Calculations on AlSn2Se5F [C2/m] with r2SCAN+rVV10 yield a volume of 23.7 Å³/atom.
Calculations on Cr2VO5 [P-1] with DFT-r2SCAN yield a volume of 9.9 Å³/atom.
With DFT-r2SCAN, we obtain for Ir6Ge [I4/mmm] a volume of 15.2 Å³/atom.
Calculations on NbVS3 [P-1] with r2SCAN+rVV10 yield a volume of 17.7 Å³/atom.
With HSEsol, we obtain for Fr2NaInCl6 [Fm-3m] a volume of 29.5 Å³/atom.
Calculations on Ti2MoFe6 [P63/mmc] with DFT-r2SCAN yield a volume of 13.2 Å³/atom.
With r2SCAN+D4, we obtain for I-copper tungsten sulfide [I-42m] a volume of 21.2 Å³/atom.
Calculations on phosphorus pentabromide [P4/nmm] with r2SCAN+rVV10 yield a volume of 33.9 Å³/atom. In experiments on PBr5 (Pbcm), the volume is 32.83 Å³/atom (diffraction).
Calculations on Al2TiO5 [C2/c] (no spin) with DFT-r2SCAN yield a volume of 9.2 Å³/atom.
Calculations on SrLaCoSbO6 [R3] with r2SCAN+U yield a volume of 12.8 Å³/atom.
Calculations on Ba3Sb2P4 [P21] with DFT-r2SCAN yield a volume of 32.0 Å³/atom.
Calculations on FeTe2 [C2/m] with DFT-r2SCAN yield a volume of 25.5 Å³/atom. When FeTe2 (Pnnm) is measured, the volume is 21.44 Å³/atom (diffraction).
With r2SCAN+U, we obtain for LTO La2NiO4 a volume of 13.7 Å³/atom. Measurements on La2NiO4 (Cmce) find a volume of 13.39 Å³/atom (diffraction).
With r2SCAN+U, we obtain for chromium(III) fluoride [Pnma] a volume of 11.9 Å³/atom.
With DFT-r2SCAN, we obtain for Li2GeIrO6 [P2221] a volume of 9.8 Å³/atom.
Calculations on BiRh3S6 [R-3m] with r2SCAN+rVV10 yield a volume of 19.0 Å³/atom.
Calculations on In2MoO5 [P1] with r2SCAN+U yield a volume of 12.5 Å³/atom.
With r2SCAN+rVV10, we obtain for YBiCoS5 [Cmme] a volume of 22.3 Å³/atom.
Calculations on CsRb4GeO3(NH)(NH2) [P-1] with B3LYP yield a volume of 20.3 Å³/atom.
With r2SCAN+rVV10, we obtain for Cu2Fe2WS5 [P-1] a volume of 17.1 Å³/atom.
Calculations on RbKZrCl3F3 [P-3] with DFT-r2SCAN yield a volume of 26.2 Å³/atom.
Calculations on LiFe2Ga4 [P4/mmm] with DFT-r2SCAN yield a volume of 14.2 Å³/atom.
Calculations on CaBi2SiO6 [P212121] with DFT-r2SCAN yield a volume of 14.6 Å³/atom.
With r2SCAN+rVV10, we obtain for Nb3MnP4 [P63/mmc] a volume of 15.9 Å³/atom.
With r2SCAN+U, we obtain for Sr3Ca5Mn8O24 [Pmc21] a volume of 10.6 Å³/atom.
With DFT-r2SCAN, we obtain for Ca2ScAsS2 [I4/mmm] a volume of 22.1 Å³/atom.
Calculations on Be4As2S [P-4m2] with r2SCAN+rVV10 yield a volume of 14.6 Å³/atom.
With DFT-r2SCAN, we obtain for Li2MgCdHfO5 [P1] a volume of 10.4 Å³/atom.
With r2SCAN+U+rVV10, we obtain for BiCuNi2O6 [Pc] a volume of 10.3 Å³/atom.
Calculations on NiSn2O5 [P-1] with r2SCAN+U+rVV10 yield a volume of 11.4 Å³/atom.
With r2SCAN+rVV10, we obtain for Co2NBr [C2] a volume of 15.1 Å³/atom.
With r2SCAN+U, we obtain for Li2FeF4 [P-42m] a volume of 12.5 Å³/atom.